DFT results

TmIn3 (Pm-3m) | RPBE | average volume per atom 25.7 A^3/atom; vs experimental value: volume = 22.10 Å³/atom (diffraction)
tetragonal KN3 | B3LYP | average volume per atom 17.5 A^3/atom; vs experimental value: volume = 16.62 Å³/atom (diffraction)
pyrite-type MnTe2 | DFT (r2SCAN) | average volume per atom 28.0 A^3/atom; vs experimental value: volume = 27.89 Å³/atom (diffraction)
α-YAl3 | BLYP | average volume per atom 20.7 A^3/atom
lorandite (TlAsS2) | HSE06+D3 | average volume per atom 24.7 A^3/atom; vs experimental value: volume = 25.65 Å³/atom (diffraction)
beta-brass (CuZn) (Pm-3m) | hybrid DFT (HSE06) | average volume per atom 13.0 A^3/atom; vs experimental value: volume = 12.77 Å³/atom (diffraction)
C15 ZrCr2 | rev-vdW-DF2 | average volume per atom 14.8 A^3/atom; vs experimental value: volume = 15.65 Å³/atom (diffraction)
L12 PtCu3 | SCAN | average volume per atom 12.3 A^3/atom
rock-salt LiCl (Fm-3m) | BLYP | average volume per atom 17.9 A^3/atom; vs experimental value: volume = 17.00 Å³/atom (diffraction)
Nowotny–Juza LiCdP | DFT (r2SCAN) | average volume per atom 18.9 A^3/atom
HgF2 (Fm-3m) | hybrid DFT (HSE06) | average volume per atom 14.4 A^3/atom; vs experimental value: volume = 14.17 Å³/atom (diffraction)
NaIn(TeO3)2 (Pbca) | DFT (LDA) | average volume per atom 14.1 A^3/atom; vs experimental value: volume = 14.96 Å³/atom (298 K, diffraction)